Simulation summary

Q: What does PBEsol give for BaSr3SbBr5 (space group Imm2) (remark: without LO-TO splitting)?
A: The highest zone-center phonon is 148 cm-1.

Q: What does LDA give for cadmium cyanamide (space group R-3m)?
A: The volume is 12.6 Å³/atom.
Experiment gives it a volume of 13.10 Å³/atom (diffraction).

Q: What does SevenNet-l3i5 (machine-learned potential) give for HfVF6 (space group Fm-3m) (remark: without LO-TO splitting)?
A: The highest zone-center phonon is 668 cm-1.

Q: What does SevenNet-0+D3(BJ) (machine-learned potential) give for ordered Ga0.25Al0.75As0.75Sb0.25 (space group P3m1)?
A: The volume is 24.3 Å³/atom.

Task: estimate the PBEsol result for TiAl3-type Pd3In (space group I4/mmm) (+2.25% strain along the [110] axis, no transverse cell relaxation).
Answer: lowest optical phonon at the zone centre (negative if imaginary) 130.5 cm⁻¹

Q: What does r2SCAN give for L10 NiFe (space group P4/mmm) (+1% biaxial strain in the (110) plane)?
A: The lowest optical phonon at the zone centre (negative if imaginary) is 203.5 cm⁻¹.

Task: estimate the LDA result for Mg5Li (space group P-62m).
Answer: density of states within about 0.2 eV of the Fermi level 0.335 states/eV per atom

Task: estimate the r2SCAN result for magnesium selenide (space group R3m) (remark: without LO-TO splitting).
Answer: highest zone-center phonon 317 cm-1

Task: estimate the PBEsol result for CdBe4Te5 (space group I-4m2) (remark: doubtful).
Answer: mean lattice thermal conductivity at 300 K 11.56 W/(m K), lattice thermal conductivity across the c axis at 300 K 14.63 W/(m K) and mean lattice thermal conductivity at 300 K with a single isotope of each element 12.67 W/(m K)

Q: What does EAM (force field) give for CoNiCuAl3 (space group P3m1)?
A: The bulk modulus is 86 GPa.

Q: What does r2SCAN give for Cd3SSe2 (space group P31m)?
A: The theoretical band gap is 1.21 eV.

Q: What does mTASK give for TiPt6Pd (space group P4/mmm) (-2% biaxial strain in the (001) plane)?
A: The density of states within about 0.2 eV of the Fermi level is 0.766 states/eV per atom.

Q: What does r2SCAN give for Y2Pt2Zn (space group Immm)?
A: The formation energy is -1.13 eV/atom.

Q: What does HSE06 give for Ta2W7 (space group P-3m1)?
A: The theoretical band gap is 0.00 eV.

Q: What does vdW-DF3-opt2 give for ZrCuIn (space group P63mc)?
A: The density of states within about 0.2 eV of the Fermi level is 0.324 states/eV per atom.

Task: estimate the HSE06 result for InGaAl4P2Sb4 (space group Cm).
Answer: mean distance from Ga to its 4 nearest neighbours 2.558 Å and mean distance from In to its 4 nearest neighbours 2.701 Å

Q: What does AM05 give for FeAsS (space group P21/c) (at 3 GPa)?
A: The theoretical smallest direct gap is 0.871 eV.
In the lab, FeAsS (P21/c) at ambient pressure shows a band gap of 0.78 eV.

Q: What does MACE-MPA-0 (machine-learned potential) give for ScTaIr2 (space group Cmmm)?
A: The lowest optical phonon at the zone centre (negative if imaginary) is -49.33 cm⁻¹.

Task: estimate the PBEsol result for ScBi5Ga2O2 (space group I4/mmm).
Answer: density of states within about 0.4 eV of the Fermi level 0.529 states/eV per atom and highest zone-centre vibration of the computed cell 537.8 cm⁻¹

Q: What does HSE06 give for MoSe2 (space group P42/mnm) (remark: without LO-TO splitting)?
A: The highest zone-center phonon is 293 cm-1.
Experimentally, MoSe2 (2H, P63/mmc) has a highest zone-centre phonon of 353 cm⁻¹ (few layers, film, 2 layers, 300 K, confocal Raman).

Task: estimate the HSE06 result for MgSc3N (space group Pm-3m).
Answer: volume 18.3 Å³/atom

Q: What does PBEsol give for Sb6GaP4As3 (space group R3m) (at the lattice parameters of In6GaP4As3)?
A: The lowest optical phonon at the zone centre (negative if imaginary) is -55.57 cm⁻¹.

Q: What does PBEsol give for HgMg3STe3 (space group Amm2)?
A: The theoretical smallest direct gap is 0.523 eV.

Task: estimate the PBEsol result for In4NPAs2 (space group P3m1) (+3% biaxial strain parallel to (10-10), zero out-of-plane strain).
Answer: density of states within about 0.2 eV of the Fermi level 0.127 states/eV per atom, energy relative to the unstrained cell 19.40 meV/atom and mean in-plane stress, positive in tension 4.001 GPa

Q: What does M06-2X give for SrGaInS4 (space group P4/nbm)?
A: The theoretical band gap is 6.16 eV.

Task: estimate the LDA result for Al4SeS3Cl4 (space group P3m1).
Answer: formation energy -1.40 eV/atom

Q: What does SevenNet-0 (machine-learned potential) give for Sc2RuNi (space group P4/mmm)?
A: The elastic constant C44 is 20.95 GPa, the Poisson's ratio (Hill average) is 0.416, the longitudinal speed of sound in a polycrystal is 4.882 km/s, the transverse speed of sound in a polycrystal is 1.849 km/s and the elastic Debye temperature is 246.0 K.

Q: What does HSE06 give for PbSbO2I (space group I4mm)?
A: The volume is 21.5 Å³/atom.

Task: estimate the r2SCAN result for yttrium pyrogermanate (space group C2/m) (under biaxial strain of +2% in the (001) plane) (remark: without LO-TO splitting).
Answer: highest zone-center phonon 941 cm-1

Q: What does HSE06 give for ordered Hg0.75Zn0.25Se0.75Te0.25 (space group Pm)?
A: The theoretical smallest direct gap is 0.303 eV.

Q: What does DD-r2SCANH give for GaAl2As2Sb (space group I-4m2) (+2.25% strain along the [100] axis, no transverse cell relaxation)?
A: The theoretical smallest direct gap is 1.515 eV.

Task: estimate the MACE-MPA-0 (machine-learned potential) result for La2H2Te2SeS (space group Pm).
Answer: shear modulus (Hill average) 13.04 GPa, Young's modulus (Hill average) 32.96 GPa, highest zone-centre vibration of the computed cell 2175 cm⁻¹, Poisson's ratio (Hill average) 0.264, longitudinal speed of sound in a polycrystal 2.899 km/s and transverse speed of sound in a polycrystal 1.643 km/s